In the lab, unstrained Cu2ZnSnSe4 (I-42m) shows a volume of 22.93 Å³/atom (diffraction).
Q: What does GGA-PBEsol give for kesterite Cu2ZnSnSe4 (I-4) (+0.75% biaxial strain in the (110) plane)?
A: The volume per atom is 22.9 Å^3/atom.